Computed values

Q: What does r²SCAN give for PaCo2SiC (space group Cmcm)?
A: The Pa 6d partial density of states at the Fermi level per eV per Pa atom is 0.30, the Pa 5f partial density of states at the Fermi level per eV per Pa atom is 0.90, the Co 3d partial density of states at the Fermi level per eV per Co atom is 0.66, the Si 3p partial density of states at the Fermi level per eV per Si atom is 0.18 and the C 2p partial density of states at the Fermi level per eV per C atom is 0.21.

Task: estimate the r²SCAN+rVV10 result for Rb2Cu2HgCl6 (rubidium copper mercury chloride) (space group C2/m).
Answer: calculated electronic band gap 0.5 eV

Q: What does r²SCAN give for NaIF4 (space group I4/mcm)?
A: The splitting of the top two valence bands is 0.00 eV.

Task: estimate the r²SCAN result for Ba2CuGa2 (space group C2/m).
Answer: interband ε_2 at 0.5 eV 60, interband ε_2 at 0.75 eV 37, interband ε_2 at 1 eV 27, interband ε_2 at 1.25 eV 21, interband ε_2 at 1.5 eV 17 and interband ε_2 at 2 eV 13

Q: What does r²SCAN give for the 193Ir Mössbauer spectrum of Na2IrF6 (space group P42/mnm)?
A: The Ir Mössbauer shift δ (w.r.t. Ir metal) is -1.65 mm/s.

Q: What does r²SCAN give for intermetallic ScPtAu2 (space group I-4m2)?
A: The total DOS at the Fermi energy calculated with SOC is 0.30 per eV per atom.

Task: estimate the r²SCAN+rVV10 result for Sb3As (space group Pmm2).
Answer: average volume of antimony atoms by Bader partitioning 28.8 Å^3 and average volume of arsenic atoms by Bader partitioning 26.8 Å^3

Task: estimate the r²SCAN+U+rVV10 shifted to the HSE06 gap result for TlMoHBr6 (space group C2).
Answer: n_∞ 2.30, electronic dielectric constant 5.28, refractive index n (λ = 589 nm) 1.75, static electronic birefringence 0.127, optical birefringence at 589 nm 1.151 and optical absorption edge at 1 μm⁻¹ (direct transitions only) 1.17 eV

Task: estimate the HSE06 result for V2SiO5 (space group Fddd).
Answer: calculated electronic band gap 3.0 eV

Task: estimate the r²SCAN+rVV10 result for La6Bi3Sb2Te (space group C2/m).
Answer: elastic stiffness C46 -9.3 GPa

Q: What does r²SCAN give for intermetallic CaRhIrGa2 (space group P4/nmm)?
A: The real part of the dielectric constant at a wavelength of 633 nm is -6.9 and the imaginary dielectric function ε_2(633 nm) is 24.

Task: estimate the HSE06 result for C10H8N14Zn (space group P-1).
Answer: calculated electronic band gap 3.7 eV

Task: estimate the r²SCAN result for Sc3FeSi3 (scandium iron silicide) (space group C2/m).
Answer: mean atoms-in-molecules (AIM) charge on Sc 1.50 e, mean atoms-in-molecules (AIM) charge on Fe -0.58 e and mean atoms-in-molecules (AIM) charge on Si -1.31 e

Q: What does r²SCAN give for intermetallic LaNiAu (space group P21/c)?
A: The R at λ = 450 nm is 53 %, the R at λ = 550 nm is 54 %, the R at λ = 633 nm is 55 % and the R at λ = 650 nm is 55 %.

Q: What does r²SCAN give for SrAg8Ga4 (space group I4/mmm)?
A: The real part of the dielectric constant at a wavelength of 633 nm is -18 and the imaginary dielectric function ε_2(633 nm) is 20.

Q: What does r²SCAN give for intermetallic Nb2Cu3Zn (space group P63/mmc)?
A: The calculated electronic band gap is 0.0 eV.

Q: What does r²SCAN give for TbMnGe (terbium manganese germanide) (space group Pnma)?
A: The Ge quadrupolar coupling constant C_Q (absolute value) is 26.7 MHz and the highest ν_NQR(Ge) is 4.44 MHz.

Task: estimate the r²SCAN shifted to the HSE06 gap + SOC result for Fr2NiPo2 (space group Immm).
Answer: n_∞ 2.83, electronic dielectric constant 8.02, refractive index n (λ = 589 nm) 3.44, static electronic birefringence 0.910, optical birefringence at 589 nm 1.880 and optical absorption edge at 1 μm⁻¹ (direct transitions only) 1.40 eV

Q: What does r²SCAN give for NaPtAlO4 (sodium platinum aluminum oxide) (space group Imma)?
A: The compression modulus is 151 GPa.

Task: estimate the r²SCAN result for HgCd3F8 (space group Pm-3m).
Answer: EFG V_zz (Hg) 0.00 ×10²¹ V/m², EFG V_zz (Cd) -0.84 ×10²¹ V/m², asymmetry parameter of the electric field gradient at Cd 0.00, EFG V_zz (F) 0.58 ×10²¹ V/m² and asymmetry parameter of the electric field gradient at F 0.00

Q: What does r²SCAN+rVV10 give for InSb3 (indium antimonide) (space group P4/nmm)?
A: The ħω_p (intraband, unscreened) is 5.68 eV, the minimum unscreened plasma energy over polarizations is 2.14 eV, the lowest plasmon energy is 14.36 eV, the plasmonic FOM (−Re ε/Im ε) at 633 nm is 0.26, the solar absorptance of an opaque sample is 30 % and the daylight transmission at 10 nm thickness is 15 %.

Task: estimate the r²SCAN+rVV10 result for (O2)BiF6 (space group P-1).
Answer: convex hull distance ΔE_hull 0.0 meV per atom, E_coh per atom 2.92 eV per atom, D_calc 4.86 g/cm^3 and E_form (SOC) -1.354 eV per atom

Q: What does r²SCAN+rVV10 give for BiGe2Te4 (space group Cmcm)?
A: The hyperbolic spectral bandwidth Δ(ħω) is 0.00 eV and the average imaginary part of the interband relative permittivity (800–2500 nm) is 40.

Q: What does r²SCAN+rVV10 give for B1 CeTe?
A: The atomic volume is 33 Å^3/atom.
When it is measured, the volume is 31.95 Å³/atom (diffraction).